Calculated properties

1. Al2PSb (R3m), -1% biaxial strain in the (0001) plane: DFT-LDA E_strained − E_unstrained 2.234 meV per atom, mean in-plane stress σ_∥ (positive = tensile) -1.527 GPa
2. alpha-zirconium nitride bromide, biaxially strained by +0.8% in the (001) plane: r2SCAN+D3(BJ) volume per atom 21.7 Å³ per atom; vs measured: unstrained ZrNBr (Pmmn): volume = 21.37 Å³/atom (diffraction)
3. Te (Pm-3m), +1% biaxial strain in the (001) plane: GGA-PBE electronic DOS in a window of about ±0.2 eV centered on the Fermi energy 0.583 states/eV per atom, Fermi-surface average of v_F 15.19 10⁵ m/s, mean in-plane stress σ_∥ (positive = tensile) 1.056 GPa
4. HfZr₂Ti₂N₅ (R-3m): PET-OMAD-S (machine-learned potential) volume per atom 10.7 Å³ per atom
5. ScSb₃STe₅ (R3m): PBE+D3(BJ) density 6.097 g/cc, avg. NN distance r_NN 2.912 Å, unit cell dimension a 4.156 Å, lattice constant c 59.02 Å, average of the 6 shortest interatomic distances from the Sc site 2.928 Å
6. Pb₂SSe (P4/mmm), under biaxial strain of +2.4% in the (001) plane, other dimensions fixed: GGA-PBE E_strained − E_unstrained 12.27 meV per atom, mean in-plane stress σ_∥ (positive = tensile) 2.711 GPa
7. VMo₂CrN₄ (P-6m2), +3.6% [11-20]/[0001] shear strain: DFT-LDA electronic DOS in a window of about ±0.2 eV centered on the Fermi energy 0.452 states/eV per atom, E_strained − E_unstrained 10.10 meV per atom, shearing stress 10.17 GPa
8. Cs₂FI (P4/mbm): SevenNet-0 (machine-learned potential) lowest Γ-point phonon frequency excluding acoustic modes (imaginary reported as negative) 13.03 cm⁻¹
9. 2H-WS2 (P63/mmc), -2.25% uniaxial strain along [11-20]: LDA (VWN) (remark: doubtful) electron band mass 0.50 m_e
10. MgCuBiBr (P4/mmm): PET-OMat-S (machine-learned potential) volume per atom 24.6 Å³ per atom
11. TlAl₂CSb (P4mm): rev-vdW-DF2 formation enthalpy 0.29 eV per atom
12. Na₂In₂GeS₆ (Cc), [001] axis strained uniaxially by +0.8%: GGA-PBEsol distance from germanium to the furthest atom in its first coordination sphere 2.242 Å, ⟨ε_⊥⟩ -0.212 %